Computed values

[GGA-PBE] WO3 (Pm-3m), (001) plane strained biaxially by +1%: theoretical lowest direct band-gap energy E_dir = 1.594 eV; vs expt.: unstrained WO3 (P21/c): smallest direct gap = 3.5 eV (direct optical gap, photoelectrochemical)
[GGA-PBEsol] aragonite-type PbCO3: theoretical lowest direct band-gap energy E_dir = 3.325 eV; vs expt.: band gap = 4.4 eV
[HSE06@PBE] CsKHCl (P4mm), +1.2% uniaxial strain along [001]: theoretical lowest direct band-gap energy E_dir = 4.297 eV
[PBE+D3(BJ)] SnZrS3Se (P3m1), +0.75% [1-100] uniaxial strain: theoretical lowest direct band-gap energy E_dir = 1.227 eV
[DFT-LDA] hexagonal Na3Sb, (11-20) plane strained biaxially by -2.4%: theoretical lowest direct band-gap energy E_dir = 0.445 eV; vs expt.: Na3Sb (hexagonal, P63/mmc): band gap = 1.1 eV (n-type photocathode)
[GLLB-SC] ordered Ga0.25Al0.75N (P3m1): theoretical lowest direct band-gap energy E_dir = 5.272 eV; vs expt.: Ga0.25Al0.75N (alloy, wurtzite, P63mc): band gap = 5.25 eV (film, 300 K, deep-UV photoluminescence)
[r2SCAN meta-GGA] ordered Cs0.5Na0.5F (R-3m), (0001) plane strained biaxially by +1.5%: theoretical lowest direct band-gap energy E_dir = 6.147 eV
[r2SCAN0] Li2SbNbO6 (Amm2): theoretical lowest direct band-gap energy E_dir = 4.277 eV
[HSE06@PBE] Ge2Bi2SeTe4 (Cm): theoretical lowest direct band-gap energy E_dir = 0.637 eV
[PBE0@PBE] ordered Ga0.75Al0.25N (P3m1), sheared by +1.2% between the [0001] and [1-100] axes: theoretical lowest direct band-gap energy E_dir = 4.137 eV; vs expt.: Ga0.75Al0.25N (alloy, P63mc): band gap = 3.95 eV (film, 106 nm, 300 K, spectroscopic ellipsometry)
[r2SCAN meta-GGA] AgBa2O6I (Fm-3m): theoretical lowest direct band-gap energy E_dir = 0.262 eV
[r2SCAN meta-GGA] ordered CsTa0.5Nb0.5O3 (P4/mmm): theoretical lowest direct band-gap energy E_dir = 1.714 eV